[DFT-PBEsol] Sr₂GeAl₇ (#115): phonon resistivity ρph perpendicular to c at room temperature = 18.80 uOhm cm, electron-phonon mass enhancement parameter λ = 0.441, conduction-electron mean free path at room temperature = 7.893 nm
[DFT-r2SCAN] BaSr₂CaPt (#123): phonon resistivity ρph perpendicular to c at room temperature = 33.96 uOhm cm, phonon-limited resistivity along the c axis at room temperature = 20.93 uOhm cm, electron-phonon mass enhancement parameter λ = 0.135, conduction-electron mean free path at room temperature = 12.70 nm
[DFT-r2SCAN] Zr₄Mo (#87), in the Ti₄Mo lattice: phonon resistivity ρph perpendicular to c at room temperature = 38.96 uOhm cm, phonon-limited resistivity along the c axis at room temperature = 29.78 uOhm cm, electron-phonon mass enhancement parameter λ = 1.189, conduction-electron mean free path at room temperature = 2.278 nm
[DFT-PBEsol] W₅Cu (#123), in the Nb₅Cu lattice: phonon resistivity ρph perpendicular to c at room temperature = 44.35 uOhm cm, phonon-limited resistivity along the c axis at room temperature = 36.02 uOhm cm, electron-phonon mass enhancement parameter λ = 0.586, conduction-electron mean free path at room temperature = 4.425 nm
[DFT-PBEsol] cubic ZrN, (111)-plane biaxial strain: +3%: phonon resistivity ρph perpendicular to c at room temperature = 13.23 uOhm cm, phonon-limited resistivity along the c axis at room temperature = 12.35 uOhm cm, electron-phonon mass enhancement parameter λ = 0.713, conduction-electron mean free path at room temperature = 5.638 nm; vs experiment: unstrained ZrN (Fm-3m): resistivity 14 μΩ cm (ceramic, 293 K, sintered body), electron–phonon coupling constant 0.6266 (by McMillan's formula); unstrained ZrN (rock-salt, Fm-3m): resistivity 13.6 μΩ cm (bulk, approximate)
[DFT-r2SCAN] Pt₂CdCu (#123): phonon resistivity ρph perpendicular to c at room temperature = 3.995 uOhm cm, phonon-limited resistivity along the c axis at room temperature = 4.398 uOhm cm, electron-phonon mass enhancement parameter λ = 0.176, conduction-electron mean free path at room temperature = 26.04 nm
[DFT-PBEsol] TaNbAu (P4/nmm), on the lattice of TaNbPd: phonon resistivity ρph perpendicular to c at room temperature = 17.11 uOhm cm, phonon-limited resistivity along the c axis at room temperature = 21.28 uOhm cm, electron-phonon mass enhancement parameter λ = 0.464, conduction-electron mean free path at room temperature = 6.787 nm
[DFT-r2SCAN] TiTaWAl (P4mm): phonon resistivity ρph perpendicular to c at room temperature = 44.99 uOhm cm, phonon-limited resistivity along the c axis at room temperature = 61.10 uOhm cm, electron-phonon mass enhancement parameter λ = 0.508, conduction-electron mean free path at room temperature = 4.589 nm
[DFT-PBEsol] BaMg (#123): phonon resistivity ρph perpendicular to c at room temperature = 28.03 uOhm cm, phonon-limited resistivity along the c axis at room temperature = 28.24 uOhm cm, electron-phonon mass enhancement parameter λ = 0.363, conduction-electron mean free path at room temperature = 6.426 nm
[DFT-PBEsol] Nb₂GaC (#160): phonon resistivity ρph perpendicular to c at room temperature = 12.95 uOhm cm, phonon-limited resistivity along the c axis at room temperature = 65.25 uOhm cm, electron-phonon mass enhancement parameter λ = 0.340, conduction-electron mean free path at room temperature = 8.069 nm
[DFT-r2SCAN] MoCuNi2 (I-4m2): phonon resistivity ρph perpendicular to c at room temperature = 26.92 uOhm cm, phonon-limited resistivity along the c axis at room temperature = 148.6 uOhm cm, electron-phonon mass enhancement parameter λ = 0.399, conduction-electron mean free path at room temperature = 2.895 nm
[DFT-PBEsol] Nb₂PtPd (#139), in the Nb₂PtNi lattice: phonon resistivity ρph perpendicular to c at room temperature = 8.432 uOhm cm, phonon-limited resistivity along the c axis at room temperature = 8.035 uOhm cm, electron-phonon mass enhancement parameter λ = 0.328, conduction-electron mean free path at room temperature = 10.03 nm
[DFT-r2SCAN] WMo₅Al₂ (#115): phonon resistivity ρph perpendicular to c at room temperature = 22.00 uOhm cm, phonon-limited resistivity along the c axis at room temperature = 24.92 uOhm cm, electron-phonon mass enhancement parameter λ = 0.359, conduction-electron mean free path at room temperature = 6.514 nm
[DFT-PBEsol] SrY₂Al₉ (#166), in the LaY₂Al₉ lattice: phonon resistivity ρph perpendicular to c at room temperature = 27.67 uOhm cm, phonon-limited resistivity along the c axis at room temperature = 35.78 uOhm cm, electron-phonon mass enhancement parameter λ = 0.315, conduction-electron mean free path at room temperature = 7.588 nm
[DFT-r2SCAN] MgLaPtAu (#160): phonon resistivity ρph perpendicular to c at room temperature = 13.68 uOhm cm, phonon-limited resistivity along the c axis at room temperature = 29.17 uOhm cm, electron-phonon mass enhancement parameter λ = 0.274, conduction-electron mean free path at room temperature = 10.76 nm
[DFT-r2SCAN] MgPt₂Zn (#123): phonon resistivity ρph perpendicular to c at room temperature = 4.725 uOhm cm, phonon-limited resistivity along the c axis at room temperature = 3.024 uOhm cm, electron-phonon mass enhancement parameter λ = 0.154, conduction-electron mean free path at room temperature = 33.07 nm